Within revTPSS, ZrVCN in R3m is found to have a density of states within about 0.2 eV of the Fermi level of 0.449 states/eV per atom and a mean Fermi velocity of 4.012 10⁵ m/s.
Within SevenNet-l3i5+D3(BJ) (machine-learned potential), beta-Si3N4 in P63/m (started as P63) is found to have an energy relative to the P63/m structure of 0.00 meV/atom.
cubic hafnium(IV) oxide was studied in DFT-PBEsol, where its volume equals 10.5 Å³/atom. In experiments on HfO2 (Fm-3m), the volume is 11.15 Å³/atom (diffraction).
Within PBE0+D4, α-quartz silicon(IV) oxide is found to have a calculated band gap of 8.41 eV. In experiments on it, the band gap is 9.0 eV (quartz, approximate).
V<sub>2</sub>CO in R-3m was studied in DFT-PBE, where its density of states within about 0.2 eV of the Fermi level equals 0.530 states/eV per atom and its mean Fermi velocity equals 4.002 10⁵ m/s.
Within LAK, Au8S in F-43m (at 6 GPa) is found to have a density of states within about 0.2 eV of the Fermi level of 0.102 states/eV per atom.
LiSbSe<sub>2</sub> in R-3m was studied in r²SCAN+D3(BJ), where its volume equals 22.5 Å³/atom.
A sheet of GeSb2Te4 was studied in DFT-r2SCAN, where its hole mass (harmonic mean over directions) equals 0.252 m_e and its mean in-plane Young's modulus of the sheet equals 93.88 N/m.
Within PET-OMat-S+D3(BJ) (machine-learned potential), ordered Hf<sub>0.5</sub>Zr<sub>0.5</sub>O<sub>2</sub> in Pc is found to have a volume of 11.6 Å³/atom.
In4PAs3 in Amm2 was studied in DFT-PBEsol (remark: without LO-TO splitting), where its highest zone-center phonon frequency equals 294 cm-1.
Within PET-OMat-S (machine-learned potential), Ga<sub>3</sub>In<sub>4</sub>Sb<sub>7</sub> in R3m is found to have a volume of 33.8 Å³/atom.
Within rSCAN, SnNi<sub>3</sub>PbS<sub>2</sub> in R-3m is found to have a calculated band gap of 0.00 eV.